Q: What does MACE-MPA-0 (machine-learned potential) give for BaLaCoO$_4$ [I4mm, tetragonal]?
A: The average volume per atom is 15 Å3/atom.

Task: estimate the r2SCAN result for YAgTe2 [P2/m] (remark: doubtful).
Answer: direction-averaged lattice contribution to the thermal conductivity at 300 K 0.893 W/m·K and orientation-averaged phonon thermal conductivity at 300 K for isotopically pure material 0.894 W/m·K

Task: estimate the HISS result for NbPd2 [Immm].
Answer: mean density of states in a window of roughly ±0.2 eV centred on E$_F$ 0.467 states/eV per atom and Fermi-surface average of v$_F$ 6.998 10⁵ m/s

Q: What does rVV10 give for germanium dioxide [P$\bar{3}$m1, trigonal]?
A: The average volume per atom is 11 Å3/atom.
In experiments on GeO2 (P42/mnm), the volume is 9.26 Å³/atom (diffraction).

Q: What does HSE06 give for HfV$_3$C$_4$ [Pm$\bar{3}$m, cubic]?
A: The isotropic Poisson ratio (VRH) is 0.208, the polycrystalline P-wave velocity is 8.561 km/s, the transverse acoustic velocity v$_T$ in polycrystalline form is 5.200 km/s and the Debye temperature (elastic) is 802.9 K.

Q: What does PBEsol give for Sr$_2$AlIn$_3$ [Cm, monoclinic]?
A: The electron-phonon resistivity at 300 K is 37 uOhm cm.

Q: What does PBEsol give for Na$_2$In$_3$Br$_5$ [C2/m, monoclinic]?
A: The average volume per atom is 31 Å3/atom.

Task: estimate the HSE06 result for L21 YAg$_2$In.
Answer: calculated band-gap energy 0.0 eV

Task: estimate the PET-OMat-S (machine-learned potential) result for Ni2AgAl3 [P4/mmm].
Answer: formation enthalpy -0.5 eV per atom

Q: What does HISS+SOC give for Ta3NbW2Ru2 [Pmm2]?
A: The mean density of states in a window of roughly ±0.2 eV centred on E$_F$ is 0.208 states/eV per atom.

Q: What does HSE06 give for RbLiSnCl6 [P312] (-1.6% biaxial strain in the (0001) plane)?
A: The relative change in the (0001) interplanar spacing is 1.571 %.

Q: What does r2SCAN give for Ca$_2$HfZrAs$_4$ [P2/m, monoclinic]?
A: The D$_{calc}$ is 5.883 g/cc, the mean distance to the closest neighbouring atom is 2.791 Å, the length of lattice vector a is 6.849 Å, the length of lattice vector b is 3.951 Å, the c-axis lattice parameter is 7.149 Å and the conventional unit-cell parameter β is 108.6 °.